| Compound | Space group | Case | Method | Remark | Result | measured |
|---|---|---|---|---|---|---|
| MoMg3P4 | Pmn21 | - | B1WC | - | computed min. direct gap 1.614 eV | - |
| Al2Ag2S3Te | C2 | - | MACE-MPA-0 (machine-learned potential) | - | volume 24 Å³ per atom | - |
| Zn2Hg2BeTe5 | R3m | - | DFT (PBEsol) | - | reciprocal of the direction-averaged inverse hole effective mass 0.095 m_0 | - |
| Zn3BeTe4 | I-42m | - | DFT (r2SCAN) | - | frequency of the lowest Γ-point optical mode (negative values denote imaginary frequencies) 63.97 cm^-1; average ε∞ 7.603; static refractive index n(0) averaged over directions 2.757; double refraction (ne − no) -0.010 | - |
| Al2GaScN4 | Cmmm | under biaxial strain of +2% in the (100) plane, other dimensions fixed | HSE06+BSE | - | n_BSE(589 nm) 2.626 | - |
| KCdPO4 | I-4 | - | evGW0@r2SCAN | - | computed min. direct gap 6.707 eV | - |
| Y3LaSb2Se2 | Pm | -0.5% (100) biaxial strain | hybrid DFT (HSE06) | - | computed E_gap 0.0 eV | - |
| Ga2Rh3Ba | P6/mmm | - | WC | - | electronic DOS in a window of about ±0.2 eV centered on the Fermi energy 0.428 states/eV per atom | - |
| HfSi2 | P6222 | - | DFT (r2SCAN) | - | electronic DOS in a window of about ±0.2 eV centered on the Fermi energy 0.329 states/eV per atom | - |
| SnSi2Ge3 | I-4m2 | +1% [001] uniaxial strain | WC | - | volume 24 Å³ per atom | - |
| Ba2BiSbO6 | R-3 | at 2 GPa | DFT (r2SCAN) | - | length of lattice vector a 6.053 Å; length of lattice vector c 14.65 Å; volumetric mass density 7.518 g/cm^3; mean nearest-neighbour distance 2.176 Å; mean Ba-site bond distance (CN = 6) 2.869 Å | Ba2BiSbO6 (R-3) at ambient pressure: a = 6.057, c = 14.781 Å (diffraction) |
| Mg2Be3S2Se3 | R3m | - | PET-OMAD-S (machine-learned potential) | - | bulk modulus B0 65 GPa | - |
| BaCuBSe3 | C2/m | at 6 GPa | DD-r2SCANH | - | computed min. direct gap 1.543 eV | - |
| Al4PN3 | Pm-3m | - | DFT (PBEsol) | - | electron effective mass 0.26 m_0 | - |
| Cd2Hg4TeS3Se2 | P1 | - | hybrid DFT (HSE06) | doubtful: it includes the strain energy of another functional's geometry | CdHg2S2Se–CdHg2Te2Se mixing energy (Cmc21 endmembers as reference) 9.669 meV atom⁻¹ | - |
| C | Fd-3m | -1.5% uniaxial strain along [110], other dimensions held | AIREBO (force field) | - | ΔE vs. the undeformed cell 5.608 meV atom⁻¹; uniaxial normal stress (compression negative) -21.61 GPa | - |
| Ti2AgPdGa2 | P-6m2 | - | DFT (r2SCAN) | - | electronic DOS in a window of about ±0.2 eV centered on the Fermi energy 0.735 states/eV per atom; unscreened plasma energy averaged over polarisation directions 4.739 eV; intraband plasma energy for polarisation parallel to the basal plane 3.007 eV; c-axis Drude plasma frequency 7.022 eV; orientationally averaged ρλ figure of merit 9.673 10⁻¹⁶ Ω m²; (ρλ)_ab 22.96 10⁻¹⁶ Ω m² | - |
| W6AlGa2C3 | Cm | - | SG4 | - | formation energy per atom 0.0 eV atom⁻¹ | - |
| NiTi2B2 | P4/mbm | - | DFT (PBEsol) | - | electron-phonon resistivity at 300 K 45 μΩ·cm | - |
| TaZrHf2N4 | P3m1 | - | r2SCAN+SOC | - | electronic DOS in a window of about ±0.2 eV centered on the Fermi energy 0.335 states/eV per atom | - |
| NiNaCl3 | R-3 | - | hybrid DFT (HSE06) | - | computed E_gap 4.4 eV | - |
| MnRb2Br4 | I4/mmm | - | DFT (r2SCAN) | not the ground state | formation energy per atom -1.8 eV atom⁻¹ | - |
| Al2NaKSi2 | P4mm | - | DFT (PBEsol) | - | single-crystal elastic constant C44 16.51 GPa; Poisson's ratio (Voigt–Reuss–Hill average) 0.245; longitudinal wave velocity of the polycrystalline aggregate 5.038 km s⁻¹; vt (polycrystal) 2.926 km s⁻¹; Debye temperature from elastic wave velocities 340.4 K | - |
| t-Se | - | +2.25% shear deformation between [0001] and [1-100] | QSGW | - | computed min. direct gap 2.063 eV | unstrained Se (P3221): smallest direct gap 1.95 eV (at an unstated temperature) |